We ran DFT-HSE06 on CuBa4Li3P4 (P63/mmc, no. 194) and found that its calculated band gap is 1.14 eV.
We ran DFT-HSE06 on pyrochlore Ti2La2O7 and found that its calculated Eg^dir is 4.43 eV and its calculated band gap including spin-orbit coupling is 4.41 eV. Experimentally, Ti2La2O7 (P21) has an optical gap of 4.0 eV. Experimentally, Ti2La2O7 (monoclinic perovskite, P21) has a band gap of 3.8 eV.
When ZnSrO2 (Pnma, no. 62) is calculated with HSEsol, the calculated Eg^dir is 3.92 eV, the calculated band gap including spin-orbit coupling is 3.91 eV, the mass density is 5.75 g/cm³ and the ΔE vs. competing phases is -10 meV per atom. When ZnSrO2 (Pnma) is measured, the band gap is 3.95 eV (nanostructure, optical absorption edge).
We ran r²SCAN+rVV10 on Ba2TiO4 (I4/mmm) and found that its atomic volume is 15.1 Å^3/atom. When Ba2TiO4 (P21/c) is measured, the volume is 17.61 Å³/atom (diffraction).
When Tc2SnBr6 (P3, no. 143) is calculated with DFT-r2SCAN, the net spin moment is 0.00 μB/atom.
When Al16Mg13 (I-43m, no. 217) is calculated with DFT-r2SCAN, the net spin moment is 0.00 μB/atom.
When Al3MoHf2 (R-3m, no. 166) is calculated with DFT-r2SCAN, the atomic volume is 17.4 Å^3/atom.
When Al2CuLiS4 (P21, no. 4) is calculated with DFT-r2SCAN, the atomic volume is 19.0 Å^3/atom.
We ran DFT-r2SCAN on BiTlGe2O6 (P-1, no. 2) and found that its modulus of rigidity is 18 GPa and its tensile modulus is 46 GPa.
When Co3FeSi8 (Pm-3m, no. 221) is calculated with DFT-r2SCAN, the modulus of rigidity is 69 GPa and the tensile modulus is 185 GPa.
When Ga2NiSc(010) surface (Cmcm, no. 63) (non-spin-polarized) is calculated with DFT-r2SCAN, the workfunction is 3.46 eV.
When a Mn(Fe) center in FeSi15H14 (P3, no. 143) is calculated with r²SCAN+rVV10, against HSE06's band edges (remark: relaxed again to a c axis 6% shorter than its try's), the acceptor charge transition level referenced to the VBM is 0.57 eV, the deepest defect level measured from the nearest band edge is 0.57 eV, the peak position of the acceptor luminescence band is 1.20 eV and the classical carrier capture barrier ΔEb is 1.19 eV.
When Al23GdGeSi5O48(001) surface (Pm, no. 6) is calculated with DFT-r2SCAN (remark: may be polar), the surface formation energy is 1.18 J/m^2.
We ran G0W0@r²SCAN (with r²SCAN's spin-orbit coupling added) on GaIn2ScN4 (Pmn21, no. 31) and found that its calculated smallest direct gap from G0W0 with spin-orbit coupling is 2.70 eV and its calculated energy of the minimum direct gap above Eg in G₀W₀ with SO coupling is 0.02 eV.
When TaHfSc2KN5 (P63/mmc, no. 194) is calculated with r²SCAN+rVV10, the heat of formation is -1.78 eV atom⁻¹.
We ran DFT-r2SCAN on the (301) surface of ZrNi4Si2 (P42/mnm) (no spin) and found that its surface formation energy is 2.35 J/m^2.
We ran DFT-r2SCAN on Ga2IrCo3Ta2 (P-4m2, no. 115) and found that its square root of the Fermi-surface average of v_F² is 3.62 10⁵ m/s, its intraband plasma frequency for a-axis polarisation is 2.07 eV, its plasma frequency ωp along b is 2.07 eV and its plasma frequency along the c axis is 2.30 eV.
When Sn3Se2S (Pnma, no. 62) is calculated with r²SCAN+rVV10, the net spin moment is 0.00 μB/atom.
When Zn15Hf16OsO48 (R3) is calculated with DFT-r2SCAN, the atomic volume is 11.6 Å^3/atom.
When MoSc2C2Cl (P-3m1, no. 164) is calculated with DFT-r2SCAN, the net spin moment is 0.00 μB/atom.
When Zn2AgTlSe4(102) surface (I-42m, no. 121) is calculated with DFT-r2SCAN, the ionization potential is 5.73 eV.
We ran DFT-r2SCAN on AlO(OH) (Cm) and found that its modulus of rigidity is 65 GPa and its tensile modulus is 160 GPa. Experiment gives AlO(OH) (Pmn21) a shear modulus of 145.2 GPa (single crystal, Brillouin scattering).
We ran r²SCAN+rVV10 on HgAsO3I(0001) surface (R-3, no. 148) and found that its ionization potential is 6.44 eV.
When HfSc2MgTe6 (P-31c, no. 163) is calculated with G0W0@r²SCAN (with r²SCAN's spin-orbit coupling added), the calculated smallest direct gap from G0W0 with spin-orbit coupling is 1.56 eV and the calculated energy of the minimum direct gap above Eg in G₀W₀ with SO coupling is 0.66 eV.